Computed values

We ran r2SCAN on CoGe2RhV2 (space group Pmn21) and found that its volume is 13.4 Å³/atom. When Sn3S2Se4 (space group Cm) is calculated with r²SCAN+D3(BJ), the volume is 25.2 Å³/atom. We ran SevenNet-0 (machine-learned potential) on Cd2MgO5Zn2 (space group Cm) and found that its volume is 14.1 Å³/atom. We ran r2SCAN on O4SSe3Th4 (space group I4mm) and found that its volume is 18.9 Å³/atom. When Al3BIn2N6 (space group P1) is calculated with PET-OMat-S (machine-learned potential), the volume is 11.1 Å³/atom. When O7TaY3 (space group Cmcm) is calculated with PBEsol, the volume is 12.9 Å³/atom. Experiment gives O7TaY3 (C2221) a volume of 13.17 Å³/atom (diffraction). When GePbSe2 (space group Pmn21) is calculated with rVV10, the volume is 27.9 Å³/atom. When B2Nb2O7S (space group Cm) is calculated with MACE-MPA-0 (machine-learned potential), the volume is 10.9 Å³/atom. When C3NbTa2 (space group I4/mmm) is calculated with PET-OMAD-S (machine-learned potential), the volume is 11.0 Å³/atom. We ran PET-OMat-S+D3(BJ) (machine-learned potential) on 3C-SiC (space group F-43m) and found that its volume is 10.3 Å³/atom. Measurements on SiC (F-43m) find a volume of 10.35 Å³/atom (diffraction). We ran PBE+D3(BJ) on Bi2Te3 (space group R-3m) and found that its volume is 33.7 Å³/atom. When it is measured, the volume is 33.87 Å³/atom (diffraction). We ran rev-vdW-DF2 on alpha-GeSe (space group Pnma) and found that its volume is 23.6 Å³/atom. Experiment gives it a volume of 22.57 Å³/atom (diffraction).